DFT results

Ba2O(O2) (P4/nmm, tetragonal), start: r²SCAN by G0W0@r2SCAN -> minimum over k of E_c(k) − E_v(k) in r2SCAN-based G0W0 3.80 eV, E_g,dir − E_g (G0W0 on r2SCAN) 0.27 eV
GeF2 (Pnma, orthorhombic), start: r²SCAN by G0W0@r2SCAN -> minimum over k of E_c(k) − E_v(k) in r2SCAN-based G0W0 7.24 eV, E_g,dir − E_g (G0W0 on r2SCAN) 0.27 eV
K3PtHS2O6Cl2 (Cmc21, orthorhombic) by G0W0@r2SCAN -> minimum over k of E_c(k) − E_v(k) in r2SCAN-based G0W0 6.09 eV, E_g,dir − E_g (G0W0 on r2SCAN) 0.07 eV
Sr3Sc2O5Te (P4/mmm, tetragonal), start: r²SCAN by G0W0@r2SCAN -> minimum over k of E_c(k) − E_v(k) in r2SCAN-based G0W0 4.31 eV, E_g,dir − E_g (G0W0 on r2SCAN) 0.20 eV
RbGaH3 (P21/c, monoclinic), start: r²SCAN by G0W0@r2SCAN -> minimum over k of E_c(k) − E_v(k) in r2SCAN-based G0W0 5.96 eV, E_g,dir − E_g (G0W0 on r2SCAN) 0.00 eV
SmTiO2N (Pmn21) by G0W0@r2SCAN (remark: 4f levels left out) -> minimum over k of E_c(k) − E_v(k) in r2SCAN-based G0W0 2.93 eV, E_g,dir − E_g (G0W0 on r2SCAN) 0.06 eV
BiBO3 (P21/c, monoclinic), start: r²SCAN by G0W0@r2SCAN -> minimum over k of E_c(k) − E_v(k) in r2SCAN-based G0W0 5.14 eV, E_g,dir − E_g (G0W0 on r2SCAN) 0.01 eV
OsC3O3Cl2 (P31, trigonal), start: r²SCAN by G0W0@r2SCAN -> minimum over k of E_c(k) − E_v(k) in r2SCAN-based G0W0 6.35 eV, E_g,dir − E_g (G0W0 on r2SCAN) 0.05 eV
BaSr(O2)2 (C2/m, monoclinic), start: r²SCAN by G0W0@r2SCAN -> minimum over k of E_c(k) − E_v(k) in r2SCAN-based G0W0 5.78 eV, E_g,dir − E_g (G0W0 on r2SCAN) 0.00 eV
wurtzite BAs, start: r²SCAN by G0W0@r2SCAN -> minimum over k of E_c(k) − E_v(k) in r2SCAN-based G0W0 3.15 eV, E_g,dir − E_g (G0W0 on r2SCAN) 1.15 eV; vs measured: BAs (F-43m): smallest direct gap = 4.12 eV (298 K, ellipsometry)
Y2O2(CN2) (P-3m1, trigonal) by G0W0@r2SCAN -> minimum over k of E_c(k) − E_v(k) in r2SCAN-based G0W0 5.95 eV, E_g,dir − E_g (G0W0 on r2SCAN) 0.03 eV
BeAl2O4 (Pnma, orthorhombic), start: r²SCAN by G0W0@r2SCAN -> minimum over k of E_c(k) − E_v(k) in r2SCAN-based G0W0 10.03 eV, E_g,dir − E_g (G0W0 on r2SCAN) 0.00 eV; vs measured: band gap = 9.0 eV (approximate value)
Li2WO4 (Fd-3m, cubic) by G0W0@r2SCAN -> minimum over k of E_c(k) − E_v(k) in r2SCAN-based G0W0 7.62 eV, E_g,dir − E_g (G0W0 on r2SCAN) 0.00 eV
InGa2S4 (Imm2), start: r²SCAN by G0W0@r2SCAN -> minimum over k of E_c(k) − E_v(k) in r2SCAN-based G0W0 3.40 eV, E_g,dir − E_g (G0W0 on r2SCAN) 0.08 eV
CaMg2AsP (P2/c), start: r²SCAN by G0W0@r2SCAN -> minimum over k of E_c(k) − E_v(k) in r2SCAN-based G0W0 2.54 eV, E_g,dir − E_g (G0W0 on r2SCAN) 0.00 eV
Cs3Li2MgPSeS (P4/nmm, tetragonal), start: r²SCAN by G0W0@r2SCAN -> minimum over k of E_c(k) − E_v(k) in r2SCAN-based G0W0 2.68 eV, E_g,dir − E_g (G0W0 on r2SCAN) 0.00 eV
Cd2Zn2PSeSBr (P2221, orthorhombic), start: r²SCAN by G0W0@r2SCAN -> minimum over k of E_c(k) − E_v(k) in r2SCAN-based G0W0 2.28 eV, E_g,dir − E_g (G0W0 on r2SCAN) 0.00 eV
ScAl2SiSe4 (P-3m1, trigonal), start: r²SCAN by G0W0@r2SCAN -> minimum over k of E_c(k) − E_v(k) in r2SCAN-based G0W0 2.36 eV, E_g,dir − E_g (G0W0 on r2SCAN) 0.18 eV
Li2MgSiTe3Se (Pc), start: r²SCAN by G0W0@r2SCAN -> minimum over k of E_c(k) − E_v(k) in r2SCAN-based G0W0 3.52 eV, E_g,dir − E_g (G0W0 on r2SCAN) 0.04 eV
chalcopyrite MgSiP2 (I-42d, tetragonal), start: r²SCAN by G0W0@r2SCAN -> minimum over k of E_c(k) − E_v(k) in r2SCAN-based G0W0 2.28 eV, E_g,dir − E_g (G0W0 on r2SCAN) 0.00 eV; vs measured: band gap = 2.34 eV (chalcopyrite, UV-vis-NIR transmittance)
Ba2ZrNbO6 (P-6m2, hexagonal), start: r²SCAN by G0W0@r2SCAN -> minimum over k of E_c(k) − E_v(k) in r2SCAN-based G0W0 2.48 eV, E_g,dir − E_g (G0W0 on r2SCAN) 0.52 eV
ZnAl2SiN4 (Pmc21, orthorhombic), start: r²SCAN by G0W0@r2SCAN -> minimum over k of E_c(k) − E_v(k) in r2SCAN-based G0W0 5.82 eV, E_g,dir − E_g (G0W0 on r2SCAN) 0.24 eV
K2Sn2O3 (I213), start: r²SCAN by G0W0@r2SCAN -> minimum over k of E_c(k) − E_v(k) in r2SCAN-based G0W0 2.53 eV, E_g,dir − E_g (G0W0 on r2SCAN) 0.05 eV
BaEr2Se4 (Pnma, orthorhombic), start: r²SCAN by G0W0@r2SCAN (remark: 4f levels left out) -> minimum over k of E_c(k) − E_v(k) in r2SCAN-based G0W0 2.75 eV, E_g,dir − E_g (G0W0 on r2SCAN) 0.00 eV